delafossite ScCuO2 in R-3m | DFT-PBEsol (remark: without LO-TO splitting) | top zone-centre optical mode: 693 cm⁻¹
hexagonal Co₃Zn₂O₈ in P6₃mc, (0001) in-plane biaxial strain of +1% | vdW-DF-C09 | net magnetization: 0.23 μB/atom
rhombohedral LaDyAl₂O₆ in R32 | hybrid DFT (HSE06) | maximum atom-resolved spin moment: 4.917 Bohr magnetons
orthorhombic Co₄HfZrSi₄ in Cmmm | revTPSS | density of states N(E) averaged over approximately EF ± 0.2 eV: 0.469 states/eV per atom
orthorhombic In₂Ga₂AsBi₃ in Imm2, pressurized to 0.5 GPa | DFT (r2SCAN) | cell parameter a: 5.607 Å | cell parameter along the b axis: 5.638 Å | lattice parameter c: 14.31 Å | ρ: 7.862 g/cm³ | mean nearest-neighbour distance: 2.776 Å | average Bi-site bond length (5 nearest neighbors): 2.940 Å
tetragonal CdVO₃ in P4mm | DFT-PBEsol | formation enthalpy: -1.75 eV per atom
rhombohedral InGaCdO₄ in R3m, with the lattice vectors of InGaZnO₄ | DFT-PBE | calculated lowest direct band-gap energy E_dir: 0.999 eV
ordered GeS₀.₅Se₀.₅, free-standing 2D crystal, strained +2% along both in-plane axes | DFT-PBEsol | valence band maximum below the vacuum level: 4.71 eV
trigonal RuCoNiAl₆ in P3̄m1, (0001) in-plane biaxial strain of -1% | PET-OMat-S (machine-learned potential) | cell volume per atom: 15.6 A^3/atom
trigonal ordered ZnS₀.₅Te₀.₅ in P3m1 | DFT (LDA) (remark: without LO-TO splitting) | top zone-centre optical mode: 309 cm⁻¹
monoclinic Al₄B₄N₇As in Pm | DFT (LDA) | density of states N(E) averaged over approximately EF ± 0.4 eV: 0.058 states/eV per atom
L12 LaSn₃ in Pm3̄m | DFT (r2SCAN) | formation enthalpy: -0.57 eV per atom; vs experiment: formation enthalpy = -0.629 eV per atom (give or take 0.021, by direct calorimetry)
tetragonal Mg₂GeZnS₄ in P4mm, +4.5% shear deformation between [100] and [001] | TPSS (remark: doubtful: the cells may differ in a second way, such as a distortion that only some of them made, so their differences needn't come from the stated change) | density of states N(E) averaged over approximately EF ± 0.2 eV: 0.031 states/eV per atom
orthorhombic PdWS₄ in Imma | DFT-PBEsol | density of states N(E) averaged over approximately EF ± 0.4 eV: 0.535 states/eV per atom
trigonal GaB₂N₂As in P3m1 | PET-OMat-S (machine-learned potential) | cell volume per atom: 10.6 A^3/atom
HfSn2SiO8 in Pmmm, +2% biaxial strain in the (001) plane, other dimensions held | DFT-PBEsol | direction-averaged hole mass mh (harmonic mean): 2.013 m_e | E(ε) − E(0): 15.93 meV atom⁻¹ | mean in-plane normal stress in the tension-positive convention: 11.25 GPa
tetragonal ordered Hf₀.₂₅Zr₀.₇₅Se₂ in I4̄2m | DFT (r2SCAN) | cell volume per atom: 24.3 A^3/atom
orthorhombic ordered In₀.₇₅Ga₀.₂₅P in Amm2 | DFT-PBEsol | cell volume per atom: 24.0 A^3/atom
hexagonal CaZnAsF in P6̄m2, pressurized to 6 GPa | PBE0@PBE | calculated band gap: 2.30 eV
tetragonal Fe₃CoPtNi in P4mm | DFT (r2SCAN) | density of states N(E) averaged over approximately EF ± 0.2 eV: 0.597 states/eV per atom | electron spin polarization in an energy window around EF: -54.05 % | maximum atom-resolved spin moment: 3.084 Bohr magnetons
gamma-WO₃, (001) in-plane biaxial strain of +0.8% | DFT-PBE | electron effective mass: 0.47 m_e; vs experiment: unstrained WO3 (P21/c): electron mass = 0.9 m_e (298 K, approximate value)
α-NaCoO₂, +3% [11̄00] uniaxial strain | WC | calculated band gap: 0.77 eV
orthorhombic ordered Si₀.₅Sn₀.₅ in Pmma | GFN1-xTB (tight binding) | cell volume per atom: 26.9 A^3/atom
trigonal ScLuO₃ in P3m1 | MACE-MPA-0 (machine-learned potential) | second-order elastic constant C11: 268.2 GPa | second-order elastic constant C12: 147.4 GPa | second-order elastic constant C13: 107.9 GPa | second-order elastic constant C33: 190.0 GPa | second-order elastic constant C44: 85.75 GPa
wurtzite GaP in P6₃mc | DFT-PBEsol (remark: without LO-TO splitting) | top zone-centre optical mode: 366 cm⁻¹; vs experiment: GaP (zinc blende, F-43m): highest zone-centre phonon = 367 cm⁻¹ (Raman spectroscopy)
trigonal ZrSiC₂ in P3m1 | PET-MAD-S 1.6 (machine-learned potential) | lowest optical-branch frequency at the BZ center (negative for an imaginary mode): 76.12 cm⁻¹
monoclinic ordered Sn₀.₅Si₀.₅O₂ in P2, -3% [010] uniaxial strain | DFT-PBEsol | maximum first-shell bond length around silicon: 1.648 Å | average lateral strain: 0.596 %
rhombohedral In₂GaAlO₆ in R3 | DFT-PBEsol | Hill-averaged shear modulus GH: 82.33 GPa | modulus of elasticity (Hill average): 216.5 GPa | second-order elastic constant C11: 339.5 GPa | second-order elastic constant C12: 167.7 GPa | second-order elastic constant C13: 120.8 GPa
B-Ta2O5 in C2/c, +1.2% biaxial strain in the (001) plane | DFT-PBEsol | cell volume per atom: 12.2 A^3/atom; vs experiment: unstrained Ta2O5 (Pmmm): volume = 12.73 Å³/atom (diffraction)
orthorhombic PtPd₂Ni in Pmm2 | EAM (force field) | cell volume per atom: 13.8 A^3/atom
orthorhombic ordered Cd₀.₅Zn₀.₅Te in Pmn2₁ | DFT-PBE | cell volume per atom: 32.8 A^3/atom
NbSF2 in P4/mmm, -3% biaxial strain in the (001) plane | DFT-PBEsol | cell parameter a: 3.930 Å | lattice parameter c: 4.694 Å | ρ: 3.732 g/cm³ | mean nearest-neighbour distance: 2.061 Å | shortest Nb nearest-neighbour distance: 1.965 Å | maximum first-shell bond length around niobium: 1.965 Å